First-principles data

When BiLiO3 (space group #167) is calculated with DFT-r2SCAN, the computed minimum direct band gap is 1.020 eV. In the lab, BiLiO3 (Pccn) shows an optical gap of 1.7 eV (diffuse reflectance).

We ran DFT-PBEsol on H4Li4O10SSe (space group #1) (under uniaxial strain of -1% in the [100] direction) and found that its volume is 10.6 Å3/atom.

We ran TPSS on Al2CuNi2Ru (space group #115) and found that its computed band gap is 0.00 eV.

We ran DFT-PBEsol on B1 BrNa ((001) biaxial strain, ε = -1.2%) and found that its ε(0) is 6.3. As measured, unstrained BrNa (Fm-3m) has a static permittivity of 6.44 (298 K, at 1.6 kHz).

We ran DFT-r2SCAN on AgCoGe2 (space group #31) and found that its DOS within ~0.2 eV of EF is 0.377 states/eV per atom.

We ran DFT-PBE on sinoite (N2OSi2) (remark: doubtful: it includes the strain energy of another functional's geometry) and found that its formation energy from the elements is -1.63 eV per atom. Experiment gives N2OSi2 (Cmc21) a formation enthalpy of -925 kJ/mol (sinoite, 298.15 K).

When AlRu8W3 (space group #160) is calculated with DFT-PBE, the DOS within ~0.4 eV of EF is 1.163 states/eV per atom.

We ran PET-OMat-S (machine-learned potential) on MgO3Zn2 (space group #156) ((10-10) plane strained biaxially by +1.5%, remaining dimensions unchanged) and found that its energy difference ΔE with respect to the unstrained lattice is 4.592 meV per atom and its half-trace of the in-plane stress tensor (compression negative) is 3.884 GPa.

When CuP2Se6V (space group #5) is calculated with rev-vdW-DF2 (remark: doubtful: the average over energy may be far from the value at the Fermi level itself, and can even change the other way), the DOS within ~0.2 eV of EF is 0.484 states/eV per atom.

We ran HSE06@PBE on MgO4Zn3 (space group #38) and found that its computed minimum direct band gap is 2.975 eV. In experiments on Mg0.25Zn0.75O (alloy, wurtzite, P63mc), the band gap is 3.8 eV (film, 300 K, optical absorption).

When K2NbO6Ta (space group #123) (under uniaxial strain of +4.5% in the [100] direction) is calculated with DFT (LDA), the energy difference ΔE with respect to the unstrained lattice is 29.86 meV per atom and the σ (uniaxial, tension positive) is 16.11 GPa.

When MgO4Sc2 (space group #227) is calculated with DFT-r2SCAN, the harmonic mean of the directional hole effective masses is 1.186 m₀.

When Ag3Au2Cu3 (space group #99) is calculated with EAM (force field), the elastic stiffness coefficient c44 is 57.49 GPa.

When Ge2IrMo (space group #4) ((001) biaxial strain, ε = -1.6%) is calculated with DFT-r2SCAN, the volume is 15.1 Å3/atom.

We ran DFT-PBE on a nanosheet of MoS2 (isotropic in-plane strain of -1.2%) and found that its VBM depth below vacuum is 5.87 eV.

When PNbS4 (space group I-4) (-1% biaxial strain in the (001) plane) is calculated with DFT-PBE (remark: without LO-TO splitting), the highest-frequency Γ mode without LO–TO splitting is 414 cm⁻¹.

When α-Ga is calculated with DFT-PBE, the DOS within ~0.4 eV of EF is 0.217 states/eV per atom.

When Al2NP (space group #160) is calculated with MACE-MPA-0+D3(BJ) (machine-learned potential), the compression modulus is 115 GPa.

When a sheet of BiSbSe3 (+4.8% biaxial strain in its plane) is calculated with HSE03 (remark: doubtful), the VBM depth below vacuum is 6.16 eV.

When cubic BaO3Sn ((111) biaxial strain, ε = +1.5%) is calculated with HSE06@PBE, the computed band gap is 2.19 eV. Experiment gives unstrained BaO3Sn (cubic perovskite, Pm-3m) a band gap of 3.17 eV (single crystal, 5 K, optical absorption).

When CrLaO7Si2 (space group #67) is calculated with PBE+U, the largest local magnetic moment (spin contribution) is 2.890 Bohr magnetons.

When 6H-F3MgRb ((0001) biaxial strain, ε = -1.2%) is calculated with PET-OMat-S (machine-learned potential), the energy difference ΔE with respect to the unstrained lattice is 1.599 meV per atom and the half-trace of the in-plane stress tensor (compression negative) is -1.465 GPa.

We ran DFT-PBE on CoF2 (space group #136) (remark: not the ground state) and found that its largest local magnetic moment (spin contribution) is 2.707 Bohr magnetons. Experimentally, it has an ordered moment of 2.57 μB (for Co, at a low temperature).

We ran PET-MAD-S 1.6 (machine-learned potential) on C5Nb2Ta2W (space group #166) ((0001) biaxial strain, ε = -2%) and found that its volume is 10.8 Å3/atom.

When Ag3InO2 (space group #51) is calculated with DFT-r2SCAN, the volume is 18.2 Å3/atom.

We ran DFT-PBE on Ag3Sb (space group #221) and found that its volume is 19.8 Å3/atom. Experiment gives Ag3Sb (Pmm2) a volume of 18.69 Å³/atom (diffraction).

We ran HSE06@PBE on Ba2O6SnZr (space group #123) and found that its computed band gap is 5.19 eV. Experiment gives BaZr0.5Sn0.5O3 (alloy, Pm-3m) a band gap of 4.2 eV (UV-vis diffuse reflectance at room temperature).

When L12 Cu3Pd ((001) biaxial strain, ε = -4.5%) is calculated with PBE+D2, the DOS within ~0.2 eV of EF is 0.349 states/eV per atom and the average band velocity magnitude at EF is 7.151 10⁵ m/s.

We ran DFT-PBEsol on CrMoN2 (space group #25) ((001) plane strained biaxially by -1.5%, remaining dimensions unchanged) and found that its mean nearest-neighbour (NN) spacing is 2.052 Å, its shortest N–neighbor distance in the first coordination shell is 2.035 Å and its longest center-to-vertex distance in the N coordination polyhedron is 2.102 Å.

We ran AM05 on thortveitite-type In2O7Si2 and found that its formation energy from the elements is -2.19 eV per atom.

When C3Ge5Si8 (space group #8) ((001) plane strained biaxially by +2.4%, remaining dimensions unchanged) is calculated with PET-OMat-S (machine-learned potential), the energy difference ΔE with respect to the unstrained lattice is 14.05 meV per atom and the half-trace of the in-plane stress tensor (compression negative) is 5.184 GPa.

We ran DFT-r2SCAN on CdMg2S4Zn (space group #8) and found that its harmonic mean of the directional hole effective masses is 0.580 m₀.